{"formula": "Ni3Sn(0001)", "sg": "P63/mmc, No. 194", "case": "film 10.5 angstroms in thickness", "xc": "DFT (PBE)", "remark": "doubtful", "density of states within about 0.2 eV of the Fermi level [states/eV per atom]": 0.838}
{"formula": "ordered W0.5Mo0.5Si2", "sg": "P4/mmm, No. 123", "case": "neutral molybdenum vacancy defect, 24-site supercell", "xc": "r2SCAN meta-GGA", "density of states within about 0.4 eV of the Fermi level [states/eV per atom]": 0.154}
{"formula": "ordered CsBr0.5Cl0.5", "sg": "Fm-3m, No. 225", "xc": "GW (G₀W₀@PBE)", "theoretical band gap [eV]": 7.29}
{"formula": "BiAsSeTe2", "case": "2D sheet", "xc": "PET-OMAD-S (machine-learned potential)", "formation energy [eV/atom]": -0.12}
{"formula": "theta-tantalum nitride", "xc": "DFT (PBEsol)", "formation energy [eV/atom]": -1.38, "observed": "TaN (phase not stated): formation enthalpy = -58.2 kcal/mol (298 K)"}
{"formula": "ordered Ge0.25Sn0.375Si0.375", "sg": "R3m, No. 160", "xc": "SCAN", "theoretical band gap [eV]": 0.00}
{"formula": "ordered Sc0.5In0.25Ga0.25N", "sg": "Pmm2, No. 25", "xc": "GW (G₀W₀@PBE)", "theoretical band gap [eV]": 2.71}
{"formula": "ZnInAlO4(11-20)", "sg": "R3m, No. 160", "case": "film 4.9 angstroms in thickness", "xc": "WC", "remark": "doubtful: it includes the strain energy of another functional's geometry", "surface energy [J/m2]": 1.46}
{"formula": "HfIr3", "sg": "Pm-3m", "case": "(111) surface, 9.1 Å film", "xc": "DFT (PBEsol)", "density of states within about 0.2 eV of the Fermi level [states/eV per atom]": 1.073}
{"formula": "InBi", "sg": "P4/nmm", "case": "(100) surface, 14.7 Å film", "xc": "DFT (PBEsol)", "surface energy [J/m2]": 0.52}
{"formula": "alpha-tin", "sg": "Fd-3m, No. 227", "xc": "PBE+D3(BJ)", "theoretical band gap [eV]": 0.00, "observed": "band gap = 0.0 eV (α (gray tin), zero-gap)"}
{"formula": "copper indium sulfide", "sg": "P63/mmc, No. 194", "case": "substitutional germanium on the indium site, 1 in every 8 substituted", "xc": "PBE+D3", "remark": "doubtful: it includes the strain energy of another functional's geometry", "substitution energy [eV]": 1.16}
{"formula": "ordered Na3OBr0.5Cl0.5", "sg": "Fm-3m, No. 225", "xc": "DFT (PBEsol)", "volume [Å³/atom]": 18.4}
{"formula": "ordered CuAl0.5Ga0.5O2(11-20)", "sg": "P-3m1, No. 164", "case": "film 7.4 angstroms in thickness", "xc": "r²SCAN+D3(BJ)-ATM", "electron affinity [eV]": 3.42}
{"formula": "MoW2Te6", "case": "sheet", "xc": "DFT (PBEsol)", "electron affinity [eV]": 3.63}
{"formula": "hexagonal gadolinium chloride", "xc": "DFT (PBE)", "lattice constant a [Å]": 7.563, "lattice constant c [Å]": 4.056, "density [g/cm³]": 4.357, "mean distance to the nearest neighbour [Å]": 2.814, "shortest distance between two atoms [Å]": 2.814, "observed": "a = 7.363, c = 4.105 Å (diffraction), density = 4.62 g/cm³ (288 to 298 K)"}
{"formula": "ordered Ba0.5Sr0.5TiO3", "sg": "Cm, No. 8", "case": "substitutional iron on the titanium site (site 1 of 2), 1 in every 6 substituted", "xc": "DFT (PBEsol)", "theoretical widest gap near the Fermi level [eV]": 0.492, "theoretical gap between filled and empty levels [eV]": 0.000, "observed": "Ba0.5Sr0.5TiO3 (alloy, Pm-3m): optical gap = 3.05 eV (film, spin-coated at 5500 rpm on Si, annealed at 850 C, Tauc plot from reflectance)"}
{"formula": "BiSb3Se3Te3", "sg": "Cm", "xc": "r²SCAN+D4", "theoretical band gap [eV]": 0.40}
{"formula": "Zr4WC5", "sg": "R-3m, No. 166", "case": "neutral zirconium vacancy defect (site 2 of 2), 30-site supercell", "xc": "r2SCAN meta-GGA", "mean outward shift of the defect site's first shell of neighbours [Å]": 0.133, "largest shift of a host atom [Å]": 0.138}
{"formula": "GeSb2SeTe3", "sg": "R3m", "case": "sheet, 2 layers", "xc": "r²SCAN+rVV10", "remark": "doubtful: the k-points may have missed a band edge, or a crossing of bands", "ionization energy [eV]": 5.23}
{"formula": "ordered Mg0.5Cd0.25Zn0.25O", "sg": "P3m1, No. 156", "case": "neutral cadmium vacancy defect, 32-site supercell", "xc": "PW91", "net spin moment of the cell [μB]": 2, "largest spin moment on one atom [μB]": 0.369}
{"formula": "TiMoN2", "sg": "P-3m1, No. 164", "xc": "DFT (PBE)", "volume [Å³/atom]": 9.9}
{"formula": "ordered PbSnI3.5Br0.5", "case": "2D sheet", "xc": "DFT (PBE)", "energy of mixing from PbSnBr4 and PbSnI4 as such sheets [meV/atom]": 1.313}
{"formula": "ordered Sn0.125Ge0.75Si0.125", "sg": "P3m1, No. 156", "case": "neutral tin vacancy defect, 32-site supercell", "xc": "r2SCAN meta-GGA", "density of states within about 0.4 eV of the Fermi level [states/eV per atom]": 0.181}
{"formula": "Ti4SiPd(11-20)", "sg": "P-6m2, No. 187", "case": "film 4.5 angstroms in thickness", "xc": "DFT (PBE)", "density of states within about 0.2 eV of the Fermi level [states/eV per atom]": 1.891}
{"formula": "ordered Sn0.25Si0.5Ge0.25O2", "sg": "Pmmm, No. 47", "xc": "DFT (PBEsol)", "density [g/cm³]": 5.533, "mean distance to the nearest neighbour [Å]": 1.840, "lattice constant a [Å]": 2.867, "lattice constant b [Å]": 6.264, "lattice constant c [Å]": 6.274, "mean distance from Si to its 6 nearest neighbours [Å]": 1.857}
{"formula": "YRe2SiB", "sg": "Cmcm, No. 63", "xc": "DFT (PBEsol)", "density [g/cm³]": 10.50, "mean distance to the nearest neighbour [Å]": 2.259, "lattice constant a [Å]": 4.006, "lattice constant b [Å]": 10.73, "lattice constant c [Å]": 7.363, "mean distance from B to its 2 nearest neighbours [Å]": 2.032}
{"formula": "CuPt-ordered In2PAs", "sg": "R3m", "case": "(11-20) surface, 8.5 Å film", "xc": "HSE06 hybrid DFT", "theoretical smallest direct gap [eV]": 1.766}
{"formula": "body-centered tetragonal zinc oxide", "xc": "HSE06@PBE", "theoretical band gap [eV]": 2.59, "observed": "ZnO (P63mc): band gap = 3.3 eV (298 K)"}
{"formula": "ScTaPb4", "sg": "F222, No. 22", "xc": "PET-OMAD-S (machine-learned potential)", "formation energy [eV/atom]": 0.14}
{"formula": "magnesium manganite", "sg": "I41/a, No. 88", "case": "substitutional nitrogen on the oxygen site, 12.5% N substitution", "xc": "mBJ", "remark": "not the ground state", "net spin moment of the cell [μB]": 13}
{"formula": "KInTe2", "sg": "I4/mcm, No. 140", "case": "substitutional titanium on the indium site, 1 in every 8 substituted", "xc": "DFT (PBEsol)", "lattice constant a [Å]": 8.540, "lattice constant c [Å]": 7.265, "mean distance from the doped site to its 4 nearest neighbours [Å]": 2.679, "change in volume per atom [%]": -0.415}